DFT results

TiSi2C3 [P3m1], at 15 GPa
functional: DFT (PBEsol)
volume: 10 Å³/atom

PbHfO3 [P4mm], -0.8% uniaxial strain along [001]
functional: DFT (PBEsol)
energy relative to the unstrained cell: 0.510 meV/atom
uniaxial stress, positive in tension: -1.504 GPa

Ce2NiSi3 [P-6m2], +3% uniaxial strain along [11-20]
functional: DFT (PBEsol)
volume: 19 Å³/atom

ordered W₀.₂₅Mo₀.₇₅S₀.₇₅Se₁.₂₅ [P3m1], +0.8% biaxial strain in the (0001) plane
functional: rev-vdW-DF2
remark: doubtful: the gap is so narrow that the bands may be inverted
mean electron effective mass: 0.69 m_e

AlB₅N₆ [Cm]
functional: DFT (r2SCAN)
computed band gap: 5.2 eV

Si [I-43m], +3.6% uniaxial strain along [001]
functional: DFT (PBE)
energy relative to the unstrained cell: 11.22 meV/atom
uniaxial stress, positive in tension: 4.557 GPa

rutile germanium oxide [P4₂/mnm]
functional: DFT (r2SCAN)
remark: doubtful: it includes the strain energy of another functional's geometry
formation energy: -1.9 eV/atom
experimental value: formation enthalpy -580.1 kJ/mol (298.15 K)

PbGeP2 [P3m1], on the lattice of PbSiP2
functional: PBE+D3(BJ)
mean distance to the nearest neighbour: 2.404 Å
mean distance from the Ge site to its 4 nearest neighbours: 2.361 Å

titanium orthosilicate (TiSiO₄) [Cmmm], +2% uniaxial strain along [001]
functional: DFT-LDA
volume: 9 Å³/atom

CaSrO4 [I422]
functional: DFT (r2SCAN)
volume: 13 Å³/atom

ordered InGa₀.₅Al₀.₅O₃ [P6̄m2], +0.75% uniaxial strain along [0001]
functional: DFT (PBEsol)
mean transverse strain: -0.217 %

YPtSb [F-43m], -1% biaxial strain in the (001) plane
functional: r²SCAN+SOC
energy relative to the unstrained cell: 2.900 meV/atom
mean in-plane stress, positive in tension: -1.990 GPa

zirconium tantalum silicide ZrTa₂Si₆ [C222], -0.8% biaxial strain in the (010) plane
functional: DFT (PBE)
density of states within about 0.2 eV of the Fermi level: 0.223 states/eV per atom
energy relative to the unstrained cell: 2.693 meV/atom
mean in-plane stress, positive in tension: -3.551 GPa

tin hafnium oxide SnHf₃O₈ [Cmmm]
functional: PET-MAD-S 1.6+D3(BJ) (machine-learned potential)
volume: 12 Å³/atom

AlB2-type zirconium boride
functional: PET-MAD-S 1.6 (machine-learned potential)
remark: without LO-TO splitting
highest zone-center phonon frequency: 676 cm-1

lanthanum nickel zinc antimonide La₂NiZnSb₄ [P4̄m2], at 8 GPa
functional: DFT (PBEsol)
density of states within about 0.2 eV of the Fermi level: 0.304 states/eV per atom